Simulation summary

L12 LiAu3, (111) slab, film thickness 6.9 Å / PBE (remark: doubtful: it includes the strain energy of another functional's geometry) / surface energy: 0.68 J/m2
PtAu (P-6m2), (11-20) slab, film thickness 5.6 Å / PBEsol / surface energy: 1.72 J/m2
WTiIr2O8 (Immm) / r2SCAN / lattice constant a: 6.154 Å / lattice constant b: 6.462 Å / lattice constant c: 6.533 Å
Sb2Ge3O9 (P6_3/m) / r²SCAN+D3(BJ) / volume: 14.8 Å³/atom; vs expt.: volume 14.83 Å³/atom (diffraction)
SnGeSi8 (P1) / HSE06@PBE / calculated band gap: 1.08 eV
molybdenum, (001) slab, film thickness 6.3 Å / r2SCAN / work function: 3.79 eV; vs expt.: work function 4.53 eV (bcc, single crystal, (001) face)
Cs2WCl6, (110) film, about 7 Å thick / rev-vdW-DF2 / work function: 4.32 eV
Li2Ga2AlSn (Cm) / PET-OMat-S (machine-learned potential) / energy of formation: -0.19 eV/atom
monoclinic Cr3Se4 / PBEsol / density of states within about 0.2 eV of the Fermi level: 0.305 states/eV per atom / spin polarisation near the Fermi level: 94.75 % / largest spin moment on one atom: 3.431 μB; vs expt.: ordered moment 4 μB (for Cr, 4.2 K, Cr I site)
GeSiO4 (C2221), V substituting for Ge, 1 in 4 / PBE / net spin moment of the cell: 1 μB / largest spin moment on one atom: 0.996 μB
Li2CuVS4 (P-42m) / BLYP (remark: doubtful: the cell and its end members may not have kept one structure) / energy of mixing from Cu3VS4 and Li3VS4 in the P-43m structure: -5.717 meV/atom
cubic strontium fluoride (Fm-3m) / LDA (remark: doubtful: it includes the strain energy of another functional's geometry) / energy of formation: -4.18 eV/atom; vs expt.: formation enthalpy -1216.3 kJ/mol (298 K)
ZnSiN2 (R3m), (11-20) surface, 6.1 Å film / PBE+D3(BJ) / calculated smallest direct gap: 1.512 eV
chalcopyrite zinc germanium arsenide / PET-OMAD-S+D3(BJ) (machine-learned potential) / bulk modulus: 70 GPa
black arsenic, two-dimensional crystal, 1-layer slab / optB88-vdW / electron affinity: 3.97 eV
2H-tungsten ditelluride / LDA (remark: doubtful) / hole mass (harmonic mean over directions): 1.275 m_e